Within N12, Au_Pt in orthorhombic MoPtNi₂ in Pnma (substituted fraction x = 1/8) (remark: doubtful: it includes the strain energy of another functional's geometry) is found to have a substitution energy of 1.13 eV.

Within r2SCAN, Mn_Al in double perovskite strontium aluminum tantalate (substituted fraction x = 1/4) (remark: doubtful) is found to have a total magnetization of the cell of 4 μ_B and a maximum local spin moment of 3.688 μ_B.

Experiment gives undoped InTe (I4/mcm) a band gap of 0.22 eV (polycrystal, optical absorption). Within HSE06, Y substituting for In (4-fold site) in InTe in I4/mcm (1 in 16) is found to have a calculated widest DOS gap near the Fermi level E_F of 0.452 eV and a calculated highest occupied to lowest unoccupied eigenvalue gap of 0.452 eV.

Within HSE06, orthorhombic ordered Ba₀.₇₅Sr₀.₂₅ in Cmcm is found to have a mean density of states in a window of roughly ±0.4 eV centred on E_F of 1.240 states/eV per atom.

A (10-11) film of ZrGe2O6 (about 12 Å thick (on the ordered crystal's own axes)) was studied in r2SCAN, where its conduction band minimum below the vacuum level equals 3.63 eV.

Within HSE06, a (112̄0)-oriented surface of rhombohedral Y₄C₂Te in R3̄m (slab thickness = 9.2 Å) (remark: doubtful: it includes the strain energy of another functional's geometry) is found to have a surface energy per unit area of 1.10 J/m².

Au_Pd in monoclinic YPdAs₂ in C2/m (substituted fraction x = 1/8) was studied in PBEsol (remark: doubtful: this method may have relaxed the cell to another structure than the given one), where its mean density of states in a window of roughly ±0.4 eV centred on E_F equals 0.619 states/eV per atom.

Within HSE06, Au_Cu in tetragonal Ba₂CuO₄ in I4/mmm (substituted fraction x = 1/5) (remark: doubtful: the cells may differ in a second way, such as a distortion that only some of them made, so their differences needn't come from the stated change) is found to have a substitution energy of -0.45 eV.

MgHg2O3 in P1 was studied in r2SCAN+D3(BJ), where its E_f equals -1.17 eV/atom.

A (100)-oriented surface of orthorhombic ordered GaP₀.₄As₀.₂Sb₀.₄ in Imm2 (slab thickness = 8.1 Å) was studied in r2SCAN+rVV10, where its conduction band minimum below the vacuum level equals 4.05 eV.

A (101̄0)-oriented surface of hexagonal Y₃MnAl₃Ge₂ in P6̄2m (slab thickness = 17.9 Å) was studied in PBEsol (remark: not the ground state), where its surface energy per unit area equals 1.44 J/m².

Within optB88-vdW, a (101̄0)-oriented slab of Nb₆CN₂ (thickness ≈ 9 Å, indices referred to the ordered cell, Ti substituted for the outermost Nb) is found to have a mean density of states in a window of roughly ±0.2 eV centred on E_F of 0.519 states/eV per atom.